Computed values

Ti2Rh (I4/mmm, no. 139)
functional: AM05
density of states within about 0.2 eV of the Fermi energy: 0.468 states/eV per atom
average vF: 4.161 10⁵ m/s

Ba2CaNbSe6 (C2/m, no. 12)
functional: r2SCAN-L
density of states within about 0.2 eV of the Fermi energy: 0.452 states/eV per atom

antiperovskite tetracobalt nitride, biaxially strained by +3% in the (111) plane, cell otherwise fixed
functional: TASK
density of states within about 0.2 eV of the Fermi energy: 0.933 states/eV per atom
spin polarization near the Fermi level: -89.81 %
maximum site-projected spin moment: 2.110 μ_B
experiment: Co4N (Pm-3m): ordered moment = 1.48 μB (film, for Co, 300 K, XMCD)

Li5Ni (P-62m, no. 189), with the lattice vectors of Li5Pd
functional: DFT (r2SCAN)
density of states within about 0.2 eV of the Fermi energy: 0.367 states/eV per atom